tetragonal potassium tetraoxoruthenate(VII) (I4_1/a), +4.5% isotropic strain within the (110) plane by PBEsol → volume per atom 17.6 Å³ per atom [measured: unstrained KRuO4 (I41/a): volume 17.03 Å³/atom (diffraction)]
orthorhombic Cs2La2Sb2O (Imm2) by PBE → heat of formation -1.07 eV atom⁻¹
orthorhombic LiHgPO4 (Pnma) by PBE (remark: doubtful: it includes the strain energy of another functional's geometry) → heat of formation -1.86 eV atom⁻¹
hexagonal TaHfC2 (P-6m2) by PBE → volume per atom 11.8 Å³ per atom
monoclinic Bi4PO4I (C2/m) by PBEsol → volume per atom 19.3 Å³ per atom
rhombohedral Pb2HfTiO6 (R3m) by LAK → directionally averaged hole effective mass (harmonic mean) 0.707 m₀, relative energy E_rel (reference: P4/mmm structure) -27.24 meV per atom
monoclinic Cs3BrI2 (C2/m), at 3 GPa by PBEsol → volume per atom 37.4 Å³ per atom
hexagonal SnMoS4 (P-6m2) by PBE+D3(BJ) (remark: without LO-TO splitting) → maximum zone-center phonon frequency (no LO-TO splitting) 426 cm^-1
rhombohedral ordered Sn0.1Ge0.1Si0.8 (R3m), (0001) plane strained biaxially by +1.5%, remaining dimensions unchanged by LDA (remark: doubtful: the gap is so narrow that the bands may be crossed or inverted) → computed energy band gap 0.09 eV
trigonal V3S4Se2 (P-3m1), +1.5% [11-20] uniaxial strain by PBE+D3(BJ) → mean density of states in a window of roughly ±0.2 eV centred on E_F 0.637 states/eV per atom, spin polarisation near the Fermi level 1.43 %, largest local spin magnetic moment μ_spin 0.480 μB, elastic strain energy 1.363 meV per atom, tension-positive uniaxial stress 2.064 GPa
NbV (Pm-3m), on the lattice of NbW by PBEsol → net magnetization 0.00 μ_B/atom
Al3PN2 (Cmc21) by PBE → volume per atom 13.2 Å³ per atom
α-lithium metaaluminate, -1.5% [0001] uniaxial strain by RPBE → total (electronic + ionic) dielectric constant 12.8
monoclinic SnWO5 (Pm), under +5.4% shear between [100] and [010] by PBE → shortest W–neighbor distance in the first coordination shell 1.808 Å, longest W–X distance (X = first-shell neighbor) 2.074 Å
Cs6Cr2O5 (Cm), +0.5% uniaxial strain along [100] by PBE → net magnetization 0.31 μ_B/atom
germanium(II) selenide, free-standing 2D crystal, in-plane strain: -1.5%, biaxial by LDA → computed lowest direct band-gap energy E_dir 0.701 eV